crystal  symmetry  observed  method  remark  result
Ni  Fm-3m  saturation moment per atom = 0.606 μB (fcc, 0 K)  PBEsol  -  net moment 0.63 μB per atom
B2SbP  P-4m2  -  PBE  -  calculated band gap 0.59 eV
WSeS  P-6m2  WSeS (alloy, P63/mmc): optical gap = 1.77 eV (1 layer, micro-photoluminescence peak)  HSE06@PBE  -  calculated smallest direct gap 2.068 eV
Sn2Cu3Ag3  R-3m  -  r2SCAN  doubtful: it includes the strain energy of another functional's geometry  energy of formation 0.13 eV per atom